rev-vdW-DF2 run on In2B3N4As (Imm2, No. 44) finished: density of states within about 0.2 eV of the Fermi level = 0.211 states/eV per atom
HSE06 hybrid DFT run on tungsten molybdenum vanadium telluride W2MoVTe8 (P3m1, No. 156), (0001) plane strained biaxially by +1.5%, remaining dimensions unchanged finished: magnetic moment = 0.08 μB per atom
r2SCAN meta-GGA run on Ti-Mo-Pd compound Ti2MoPd (P4/mmm, No. 123) finished: elastic constant C44 = 33.28 GPa, Poisson's ratio (Hill average) = 0.374, longitudinal speed of sound in a polycrystal = 5.471 km/s, transverse speed of sound in a polycrystal = 2.458 km/s, elastic Debye temperature = 330.1 K
HSE06+D3 run on Ga5Al3Se5S3 (P3m1, No. 156), uniaxial ε_[1-100] = +1.5%, ε_⊥ = 0 finished: calculated smallest direct gap = 2.234 eV, energy relative to the unstrained cell = 1.480 meV/atom, uniaxial stress, positive in tension = 1.446 GPa
HSE06 hybrid DFT run on Li3NbS2Se2 (Cmm2, No. 35), biaxially strained by +0.8% in the (100) plane finished: volume = 29.8 Å³ per atom
LDA (VWN) run on Mn-Ag-Al compound MnAg5Al (P4/mmm, No. 123) finished: magnetic moment = 0.00 μB per atom
EAM (force field) run on Co-Cu-Al compound CoCu3Al (I4mm, No. 107) (remark: doubtful: the cell is unstable against strain in DFT) finished: elastic constant C44 = 70.42 GPa, Poisson's ratio (Hill average) = 0.395
DFT (PBEsol) run on Mo-V compound Mo5V3 (Cmmm, No. 65), constrained to the Mo5Cr3 lattice finished: density of states within about 0.2 eV of the Fermi level = 0.496 states/eV per atom
r2SCAN meta-GGA run on Ag2CuPO4 (P1, No. 1), -0.8% [001] uniaxial strain finished: volume = 12.7 Å³ per atom
r2SCAN meta-GGA run on manganese niobium oxide MnNbO3 (R-3c, No. 167) finished: magnetic moment = 0.80 μB per atom
DFT-LDA run on Hf-Fe compound HfFe2 (Fd-3m, No. 227), moments aligned ↑↑↓↓ finished: magnetic moment = 0.00 μB per atom; vs lab value: HfFe2 (Fd-3m): saturation moment per atom 1.12 μB (4.2 K, saturation magnetization)
PET-MAD-S 1.6+D3(BJ) (machine-learned potential) run on AsS3F (Pc) finished: shear modulus (Hill average) = 5.37 GPa, Young's modulus (Hill average) = 13.75 GPa, Poisson's ratio (Hill average) = 0.281